With HSE06+D3, we obtain for COSe (R3m) a calculated smallest valence-to-conduction band gap at the same k-point of 5.475 eV.
Calculations on AuNaRbAs (No. 40) with LDA yield a mean atomic volume of 26.4 A^3/atom.
Calculations on Pt4Pd4Zr (No. 8) with EAM (force field) yield a K0 of 210 GPa.
With r2SCAN+D3(BJ)-ATM, we obtain for MgBaO2 (No. 152) a formation energy per atom of -2.85 eV/atom.
With HSEsol, we obtain for NiS (nickel monosulfide) (No. 166) a calculated energy band gap of 0.00 eV. Experimentally, NiS (hexagonal NiAs-type, low-temperature phase, P63/mmc) has a band gap of 0.15 eV (single crystal, optical reflectivity).
With r²SCAN, we obtain for Al4SrBaS4Se4 (No. 21) (pressurized to 4 GPa) a static relative permittivity of 7.8.
Calculations on Al3Cu4W (No. 139) with PBEsol yield a mean atomic volume of 13.0 A^3/atom.
With HSE06, we obtain for PtTiSr (No. 129) a lowest zone-center optical phonon frequency (negative if imaginary) of 79.35 cm⁻¹.
With r²SCAN, we obtain for A-gadolinium(III) oxide a formation energy per atom of -3.69 eV/atom. Measurements on Gd2O3 (body-centred cubic, Ia-3) find a formation enthalpy of -433.9 kcal/mol (298.15 K).
With MACE-MPA-0 (machine-learned potential), we obtain for CuInSiSe4 (I-4) a formation energy per atom of -0.45 eV/atom.
Calculations on wurtzite zinc(II) oxide (+6.75% shear deformation between [0001] and [1-100]) with PET-OMat-S (machine-learned potential) yield an E_strained − E_unstrained of 7.001 meV atom⁻¹ and a shear stress component of 2.574 GPa.
Calculations on PtBa3O4 (No. 139) (+0.5% (001) biaxial strain) with PBEsol yield a calculated smallest valence-to-conduction band gap at the same k-point of 1.752 eV.
Calculations on PdCeSb (No. 194) with r²SCAN yield a net spin moment of 0.34 Bohr magnetons per atom. When PdCeSb (hexagonal) is measured, the saturation moment per atom is 0.4 μB (4.2 K, magnetization isotherm).
Calculations on P2S3 (diphosphorus trisulfide) (No. 166) with rVV10 yield a mean atomic volume of 18.9 A^3/atom.
Calculations on VSrNO2 (No. 46) with HSE06 yield a D_calc of 5.089 g/cm^3, an average nearest-neighbor distance of 1.900 Å, an a of 7.441 Å, a lattice constant b of 5.598 Å, a cell parameter along the c axis of 5.784 Å and an average distance from the V site to its 6 nearest neighbors of 1.991 Å.
Calculations on BeCsAs (No. 187) with PBEsol on HSE06 bands+SOC yield a direction-averaged μe at 300 K of 88.74 cm2/V·s, a basal-plane electron mobility at 300 K of 100.5 cm2/V·s, a μe,∥c (300 K) of 65.23 cm2/V·s, a hole mobility μh at 300 K (averaged over directions) of 49.44 cm2/V·s, a hole mobility perpendicular to the c axis at 300 K of 72.96 cm2/V·s and a hole mobility μh along [001] at 300 K of 2.391 cm2/V·s.
Calculations on Rb2HfCl6 (rubidium hexachlorohafnate) (No. 164) with r2SCAN-L (remark: doubtful) yield a CBM effective mass of 1.96 m_e.
With LDA, we obtain for ScSbCr2O6 (No. 146) (remark: not the ground state) a maximum local spin moment of 2.983 μ_B.
With MACE-MPA-0 (machine-learned potential), we obtain for TlRbSiSe3 (No. 1) a K0 of 11 GPa.
With optB88-vdW, we obtain for SiGeS3Se (No. 1) a mean atomic volume of 25.6 A^3/atom.
Calculations on Au4RbK5BrCl (No. 44) with r2SCAN+D4 yield a CBM effective mass of 0.34 m_e.
Calculations on Bi2LaO4I (No. 123) with HSE06 yield a calculated smallest valence-to-conduction band gap at the same k-point of 2.461 eV.
With rev-vdW-DF2, we obtain for 3R-molybdenum(IV) selenide (No. 160) ([0001] axis strained uniaxially by -1.6%) (remark: without LO-TO splitting) a highest phonon wavenumber at q = 0 (without LO–TO splitting) of 341 cm⁻¹. In the lab, MoSe2 (2H, P63/mmc) shows a highest zone-centre phonon of 353 cm⁻¹ (few layers, film, 2 layers, 300 K, confocal Raman).
Calculations on Al4TiIr2 (No. 166) (keeping the Ir2CuAl4 lattice) with PBEsol yield a calculated energy band gap of 0.00 eV.
With r²SCAN, we obtain for AlInSrTeSe3 (No. 39) (remark: without LO-TO splitting) a highest phonon wavenumber at q = 0 (without LO–TO splitting) of 371 cm⁻¹.
With PBEsol, we obtain for Hf3ZrO8 (I-42m) a formation energy per atom of -3.62 eV/atom.
Calculations on GaAlPSb (No. 9) with HSE06 yield a mean atomic volume of 24.4 A^3/atom.
Calculations on SnAlAgS4 (No. 82) with r²SCAN yield a formation energy per atom of -0.73 eV/atom.
With DD-r2SCANH, we obtain for CsBe4P3 (P4/mmm) a calculated smallest valence-to-conduction band gap at the same k-point of 1.854 eV.
With LDA, we obtain for CuNiLa2C (No. 123) (remark: doubtful: it includes the strain energy of another functional's geometry) a formation energy per atom of -0.09 eV/atom.
Calculations on Tl3CO3F (No. 176) with PBEsol yield a K0 of 24 GPa.
Calculations on AlZr2N (No. 12) with LDA (VWN) yield a N(E) within ~0.4 eV of EF of 0.381 states/eV per atom.